DFT results

When VW2CN2 (Cm) is calculated with PET-MAD-S 1.6 (machine-learned potential), the isotropic shear modulus μ (Hill approximation) is 189.5 GPa and the Young's modulus E in the Hill approximation is 470.6 GPa.

When TiGeO4 (Cmmm) (on the lattice of SnGeO4) is calculated with GGA-PBE (remark: without LO-TO splitting), the highest optical phonon frequency at Γ is 680 cm-1.

When TlScF₄ (P4/mmm, No. 123) is calculated with GGA-PBEsol, the E_form is -3.19 eV per atom.

When Ba3SnTi2O9 (P4/mmm) (-1% biaxial strain in the (100) plane) is calculated with rigid-ion Morse (force field), the E(ε) − E(0) is 2.113 meV atom⁻¹ and the mean in-plane stress (negative in compression) is -2.600 GPa.

When Co₃Pt₂Ni₃ (P-4m2, No. 115) (+0.8% biaxial strain parallel to (001)) is calculated with EAM (force field), the average volume per atom is 11.7 Å³ per atom.

We ran PBE+D4 on GaP (R-3m, No. 166) and found that its average volume per atom is 20.2 Å³ per atom. Measurements on GaP (F-43m) find a volume of 20.24 Å³/atom (diffraction).

We ran PBE+D3(BJ) on cubic CdS (F-43m, No. 216) (under uniaxial strain of +2% in the [001] direction) and found that its lowest optical-branch frequency at the BZ center (negative for an imaginary mode) is 230.6 cm-1.

We ran GGA-PBE on FeCoO₂ (P3m1, No. 156) and found that its N(E) within ~0.4 eV of EF is 0.952 states/eV per atom, its near-EF spin polarization is -75.59 % and its maximum spin magnetic moment on a single atom is 3.472 μ_B.

We ran PBE+D3(BJ) on Bi₈Te₉ (R-3m, No. 166) ((0001)-plane biaxial strain: +2.25%, cell clamped out of plane) and found that its average nearest-neighbor distance is 3.131 angstrom, its minimum first-shell distance around Bi is 3.085 angstrom and its distance from Bi to its farthest first-shell neighbor is 3.289 angstrom.

When Sr₂Ca₂As₂O (Imm2, No. 44) is calculated with r²SCAN, the isotropic shear modulus μ (Hill approximation) is 36.03 GPa and the Young's modulus E in the Hill approximation is 88.24 GPa.

We ran rigid-ion Morse (force field) on ordered Ba₀.₅Sr₀.₅TiO₃ (Pm, No. 6) (+2.4% biaxial strain parallel to (001)) (remark: doubtful) and found that its E(ε) − E(0) is 9.665 meV atom⁻¹ and its mean in-plane stress (negative in compression) is 4.984 GPa.

When Li₈S₃O (Pm-3m, No. 221) (+2.25% biaxial strain parallel to (001)) is calculated with r²SCAN, the conduction-band effective mass is 0.47 m_e.